{"compound": "(Se2S6)(I2)", "space_group": "C2/c", "method": "r²SCAN+rVV10", "atomic volume [Å³ per atom]": 31.4}
{"compound": "Eu2CdAs2", "space_group": "Cmc21", "expt.": "volume 28.06 Å³/atom (150 K, diffraction)", "method": "DFT (r2SCAN)", "atomic volume [Å³ per atom]": 27.3}
{"compound": "YScPd", "space_group": "P-62m", "method": "DFT (r2SCAN)", "atomic volume [Å³ per atom]": 23.1}
{"compound": "KCrTe2", "space_group": "P-3m1", "method": "DFT (PBE)", "atomic volume [Å³ per atom]": 29.9}
{"compound": "pyrochlore Lu2V2O7", "method": "r²SCAN+U", "atomic volume [Å³ per atom]": 11.0}
{"compound": "HfMo4Sb4", "space_group": "I4/m", "method": "DFT (r2SCAN)", "atomic volume [Å³ per atom]": 20.3}
{"compound": "KCoCl4", "space_group": "I41/a", "method": "r²SCAN+U", "atomic volume [Å³ per atom]": 28.6}
{"compound": "SrMn3O4", "space_group": "Pmmm", "method": "r²SCAN+U", "atomic volume [Å³ per atom]": 12.5}
{"compound": "Suzuki phase Na6MnCl8", "expt.": "volume 23.59 Å³/atom (diffraction)", "method": "DFT (r2SCAN)", "atomic volume [Å³ per atom]": 23.2}
{"compound": "Ni2Te", "space_group": "P-3m1", "method": "r²SCAN+rVV10", "atomic volume [Å³ per atom]": 17.0}
{"compound": "Sr2PdWO6", "space_group": "Fm-3m", "method": "DFT (r2SCAN)", "atomic volume [Å³ per atom]": 13.3}
{"compound": "Hg3AlF6", "space_group": "R-3m", "method": "DFT (r2SCAN)", "atomic volume [Å³ per atom]": 17.3}
{"compound": "Sr2RhAg", "space_group": "Fm-3m", "method": "DFT (r2SCAN)", "atomic volume [Å³ per atom]": 25.9}
{"compound": "NbNi4Ga3", "space_group": "Im-3m", "method": "DFT (PBE)", "atomic volume [Å³ per atom]": 13.1}
{"compound": "RbTiI3", "space_group": "P63/mmc", "expt.": "RbTiI3 (P63cm): volume 38.58 Å³/atom (diffraction)", "method": "r²SCAN+rVV10", "atomic volume [Å³ per atom]": 37.8}
{"compound": "SrCuSeF", "space_group": "P4/nmm", "expt.": "volume 18.25 Å³/atom (diffraction)", "method": "r²SCAN+rVV10", "atomic volume [Å³ per atom]": 17.8}
{"compound": "DyNi4P2", "space_group": "P42/mnm", "method": "DFT (PBE)", "atomic volume [Å³ per atom]": 13.0}
{"compound": "Cs2Mg4SiSb2", "space_group": "I4/mmm", "method": "DFT (r2SCAN)", "atomic volume [Å³ per atom]": 31.0}
{"compound": "BaFe2SeS3", "space_group": "Cm", "method": "DFT (r2SCAN)", "atomic volume [Å³ per atom]": 23.9}
{"compound": "CeCo2AsN", "space_group": "Cmcm", "method": "DFT (r2SCAN)", "atomic volume [Å³ per atom]": 13.7}
{"compound": "NiIr5Si4", "space_group": "P-3m1", "method": "DFT (r2SCAN)", "atomic volume [Å³ per atom]": 13.8}
{"compound": "Pb2WO5", "space_group": "C2/m", "method": "DFT (r2SCAN)", "atomic volume [Å³ per atom]": 17.6}
{"compound": "Ta4NiP", "space_group": "P4/nbm", "system": "ISPIN = 1", "method": "r²SCAN+rVV10", "atomic volume [Å³ per atom]": 15.3}
{"compound": "Mn4F13", "space_group": "P1", "method": "r²SCAN+rVV10", "atomic volume [Å³ per atom]": 11.7}